DFT results

formula & symmetry & system & method & remark & result & experiment \\
\hline
rhombohedral Rh2CoAgAl4 & R-3m, rhombohedral & - & PBEsol & - & formation energy per atom -0.65 eV per atom & - \\
B1 cadmium(II) oxide & - & - & WC & - & mean atomic volume 12.8 A^3/atom & volume = 12.94 Å³/atom (diffraction) \\
orthorhombic SrPb3Zr2S4Te4 & Amm2, orthorhombic & in the Ba3SrZr2S4Te4 lattice & PBEsol & - & mean NN distance 2.784 Å; avg. NN distance at the Pb site (9 neighbors) 3.481 Å & - \\
monoclinic Al2TeS4 & C2/m, monoclinic & - & r²SCAN+D3(BJ) & - & calculated lowest direct band-gap energy E_dir 2.067 eV & - \\
monoclinic CaSnSb2O8 & C2/m, monoclinic & in the SrSnSb2O8 lattice & B3PW91 & - & calculated lowest direct band-gap energy E_dir 3.350 eV & - \\
tetragonal MnFe2Al3 & P4/mmm, tetragonal & - & r2SCAN & doubtful: it relaxed to a cell whose proportions differ from the given one's by over 8% & formation energy per atom -0.20 eV per atom & - \\
keatite (silicon dioxide) & P43212, tetragonal & sheared by +3.6% between the [001] and [110] axes & PBEsol & - & strain energy per atom 1.529 meV per atom; stress in shear 0.996 GPa & - \\
tetragonal Ti2FePt9 & P4/mmm, tetragonal & - & PBEsol & not the ground state & aggregate shear-wave velocity V_S 2.542 km s⁻¹; θ_D from the mean sound velocity 345.6 K & - \\
HP-clinoenstatite magnesium metasilicate & - & sheared by +3.6% between the [001] and [010] axes & PBEsol & - & strain energy per atom 3.783 meV per atom; stress in shear 3.320 GPa & - \\
RhNiCu2Al4 & Imm2 & - & PBEsol & - & DOS near E_F (about ±0.4 eV) 0.315 states/eV per atom; Voigt–Reuss–Hill shear modulus 68.45 GPa; modulus of elasticity (Hill average) 179.7 GPa; maximum zone-centre vibrational frequency of the computational cell 379.8 1/cm; E − E(Amm2 ordering) 5.326 meV per atom; Voigt-Reuss-Hill Poisson ratio ν_VRH 0.313 & - \\
monoclinic Ag4HgGe2Te7 & Cc, monoclinic & - & r2SCAN & - & density 6.249 g/cm3; mean NN distance 2.660 Å; lattice parameter a 19.81 Å; b lattice parameter 7.699 Å; c 11.66 Å; interaxial angle β in the conventional cell 92.92 degrees & - \\
rhombohedral GaAl3P3Sb & R3m, rhombohedral & - & GFN1-xTB (tight binding) & - & Voigt–Reuss–Hill shear modulus 30.19 GPa; modulus of elasticity (Hill average) 79.33 GPa; elastic stiffness constant C11 117.1 GPa; elastic stiffness constant C12 51.92 GPa; elastic stiffness constant C13 44.48 GPa; elastic stiffness constant C33 123.2 GPa & - \\
TaAg5 & P-62m & - & PBEsol & - & formation energy per atom 0.24 eV per atom & - \\
ZrIrCuAl & P42/mmc & - & RPA@r²SCAN & - & E − E(F-43m ordering) 69.16 meV per atom & - \\
cubic PuAl3 & Pm-3m, cubic & (001)-plane biaxial strain: +3% & HSE06 & - & calculated band-gap energy 0.00 eV & - \\
InGa3Al2N6 & R3 & - & PBEsol & - & calculated band-gap energy 1.98 eV & - \\
tetragonal RuNi8 & I4/mmm, tetragonal & - & r2SCAN & doubtful & R at 589 nm 69.62 %; n at 589 nm 2.717; extinction coefficient at 589 nm 4.686; n at 193 nm 1.434; extinction coefficient at 193 nm 1.833 & - \\
willemite-type zinc germanate & - & -3% strain applied along the [0001] axis & B3LYP & - & calculated lowest direct band-gap energy E_dir 4.189 eV; strain energy per atom 7.095 meV per atom; axial stress under uniaxial loading (tensile positive) -5.501 GPa & unstrained Zn2GeO4 (R-3): band gap = 4.4 eV (powder, diffuse reflectance) \\
titania(B) & C2/m, monoclinic & sheared by +4.5% between the [001] and [010] axes & PBEsol & - & directionally averaged hole effective mass (harmonic mean) 3.756 m0; strain energy per atom 4.383 meV per atom; stress in shear 2.636 GPa & unstrained TiO2 (anatase, I41/amd): hole mass = 0.8 m_e (298 K) \\
CoCrS2Br2 & - & sheet, +2% uniaxial strain along a shortest lattice vector & MACE-MPA-0 (machine-learned potential) & - & strain energy per atom 2.720 meV per atom; uniaxial membrane stress (negative in compression) 1.657 N/m & - \\
orthorhombic MgIr2Si2 & Pmmn, orthorhombic & - & r2SCAN & - & formation energy per atom -0.59 eV per atom & - \\
tetragonal La3Cr2N6 & I4/mmm, tetragonal & FM & AM05 & - & net magnetization 0.17 μB/atom & - \\
rock-salt hafnium mononitride & Fm-3m, cubic & - & revTPSS & - & formation energy per atom -1.87 eV per atom & formation enthalpy = -369.3 kJ/mol (298 K) \\
tetragonal rubidium uranate & I4/mmm, tetragonal & - & PET-MAD-S 1.6+D3(BJ) (machine-learned potential) & - & mean atomic volume 18.5 A^3/atom & - \\